Computed values

ThSi2-type USi$_2$ by DFT (PBEsol) → spin moment of U 1.43 μB
sanmartinite (ZnWO$_4$) by r2SCAN meta-GGA (remark: the highest polar mode's) → TO phonon at Γ 868 cm⁻¹
chalcopyrite CuFeS$_2$ by rev-vdW-DF2 (remark: without LO-TO splitting) → highest zone-center phonon 370 cm-1
red bronze KMo$_3$O$_9$ in C2/m by r2SCAN meta-GGA → formation energy -2.17 eV/atom
Cr3Si-type Mo$_3$Si by DFT (PBEsol) → formation energy -0.37 eV/atom [lab value: formation enthalpy -27.82 kcal/mol (298 K)]
Ag$_8$SiS$_6$ in Pna2$_1$ by HSE06+D3 → formation energy -0.28 eV/atom
HfMo2 in Fd-3m by RPBE → lattice constant a 7.617 Å [lab value: a = 7.562 Å (MgCu2 type)]
wurtzite-stannite Cu$_2$CdGeS$_4$ by r2SCAN+D3 → volume 19.5 Å³/atom [lab value: volume 19.85 Å³/atom (diffraction)]
L21 Co$_2$TiSi by OFR2 → magnetic moment 0.50 μB/atom [lab value: saturation moment per atom 0.49 μB (L2_1 Heusler, 5 K, SQUID magnetometry)]
2H-MoSe$_2$ by MS2 → isotropic shear modulus 23.6 GPa, isotropic Young's modulus 56.2 GPa, isotropic Poisson's ratio 0.189, elastic constant C11 170 GPa, elastic constant C12 37.7 GPa, elastic constant C13 3.2 GPa [lab value: C11 191 GPa (single crystal, micro-Brillouin light scattering), C12 49 GPa (single crystal, micro-Brillouin light scattering)]
Y-124 (Ba$_2$YCu$_4$O$_8$) by BEEF-vdW, Reuss's bound, as under hydrostatic pressure → bulk modulus 88 GPa [lab value: bulk modulus 112 GPa (powder, fitted with B' = 8, high-pressure X-ray diffraction)]
Th2S3 in Pnma by B3LYP → magnetic moment 0.00 μB/atom